DFT results

B4N3P (space group Pm); r2SCAN; average electron effective mass 0.43 m0
La4Ni2Zn2BC (space group I4/mmm); PBEsol+SOC; density of electronic states g(E) within roughly 0.2 eV on either side of the Fermi level 0.755 states/eV per atom
intermetallic RhZn2In (space group I-4m2); HISS; density of electronic states g(E) within roughly 0.2 eV on either side of the Fermi level 0.219 states/eV per atom; ⟨vF⟩ 9.368 10⁵ m/s
ordered In0.25Ga0.75N (space group Amm2), under biaxial strain of +2% in the (001) plane; DD-r2SCANH; theoretical bandgap energy 1.97 eV; vs observed: In0.25Ga0.75N (alloy, P63mc): band gap 2.55 eV (film, 105 nm, 295 K, optical transmission)
Y2In2GaN5 (space group R-3m); PBEsol; volume per atom 12.6 Å^3/atom
scheelite-type HfSiO4 (space group I41/a), +2.4% biaxial strain in the (110) plane; r2SCAN; lowest zone-centre optic mode frequency (negative when imaginary) 132.5 1/cm; average high-frequency dielectric constant 4.034; n∞ (orientational average) 2.009; vs observed: unstrained HfSiO4 (phase not stated): electronic permittivity 3.8
aluminum phosphide AlP (space group P4_2/mnm), under biaxial strain of -3% in the (100) plane; SG4 (remark: without LO-TO splitting); highest Γ-point phonon frequency 475 1/cm
potassium osmium fluoride KOsF6 (space group R-3); r2SCAN; volume per atom 14.6 Å^3/atom; vs observed: volume 15.14 Å³/atom (diffraction)
PdNiGeSi (space group Pmc2_1); r2SCAN; E_form -0.39 eV atom⁻¹
SnSiO3 (space group R-3); LDA; directional harmonic mean hole mass ⟨1/mh*⟩⁻¹ 0.494 m0
calcium gold copper phosphide Ca2AuCuP2 (space group P-6m2), under biaxial strain of -1% in the (10-10) plane; r2SCAN; lattice parameter c 7.841 Å; ρ 5.736 g/cm^3; average nearest-neighbor distance 2.610 Å; shortest P–X distance (X in the first shell) 2.383 Å; distance from phosphorus to the furthest atom in its first coordination sphere 2.411 Å; strain component in the direction normal to (10-10) 0.655 %
gallium aluminum nitride Ga4Al3N7 (space group R3m); TM; theoretical bandgap energy 2.30 eV
Ba3SrCl4Br4 (space group I4mm); PBEsol; Voigt–Reuss–Hill shear modulus 11.80 GPa; modulus of elasticity (Hill average) 31.48 GPa; highest Γ-point phonon frequency of the simulation cell 173.2 1/cm; mixing energy relative to SrClBr and BaClBr in the P4/nmm structure 3.915 meV atom⁻¹; Hill-averaged Poisson ratio 0.334; polycrystalline P-wave velocity 3.421 km s⁻¹
ZnSnSb2 (space group I-42d), -3% uniaxial strain along [110]; vdW-DF-C09; volume per atom 31.5 Å^3/atom
MgCu2SiSSe3 (space group Cm); PBEsol (remark: without LO-TO splitting); highest Γ-point phonon frequency 457 1/cm
ordered Mg0.25Cd0.75Te (space group I-42m); r2SCAN; lowest zone-centre optic mode frequency (negative when imaginary) 39.22 1/cm; lattice thermal conductivity (κxx + κyy + κzz)/3 at room temperature 4.810 W/m-K; κL (⊥ c, 300 K) 4.827 W/m-K; c-axis lattice thermal conductivity at room temperature 4.776 W/m-K; direction-averaged lattice contribution to the thermal conductivity at room temperature with every element isotopically pure 4.886 W/m-K
cesium rubidium zinc sulfide CsRbZnS (space group F-43m); WC; E_form -0.54 eV atom⁻¹
BaSc3Al8 (space group P3m1); r2SCAN; phonon resistivity ρph perpendicular to c at room temperature 49.15 micro-ohm cm; phonon-limited electrical resistivity ρc at room temperature 39.34 micro-ohm cm; total EPC strength λ 0.511; electronic mean free path at room temperature 4.482 nm
Ga2AlBSb4 (space group R3m); AM05; density of electronic states g(E) within roughly 0.2 eV on either side of the Fermi level 0.037 states/eV per atom
ordered VCoSi0.75Ge0.25 (space group P-43m); HSE06; theoretical bandgap energy 1.49 eV
Cd3SSe2 (space group Cc); rVV10 (remark: doubtful: it includes the strain energy of another functional's geometry); E_form -0.60 eV atom⁻¹
intermetallic SrMg5 (space group P6/mmm); vdW-DF2; volume per atom 28.0 Å^3/atom
zinc tungsten oxide ZnWO4 (space group P2/c), uniaxial strain ∥ [001]: -2.4%; PBEsol; strain energy 4.042 meV atom⁻¹; σ (uniaxial, tension positive) -4.897 GPa
zinc gallium sulfide Zn2Ga2S5 (space group P-3m1); PET-OMAD-S+D3(BJ) (machine-learned potential); lowest zone-centre optic mode frequency (negative when imaginary) 30.91 1/cm